Simulation summary

1. aluminum: MACE-MPA-0 (machine-learned potential) mean atomic volume 16.5 Å^3/atom; vs experimental value: volume = 16.60 Å³/atom (diffraction)
2. Zr2CN (Pmmm), B substituting for N, under +3% of biaxial strain in the (100) plane ({110} on the underlying cubic axes), 1 in 8: r2SCAN substitution energy 2.50 eV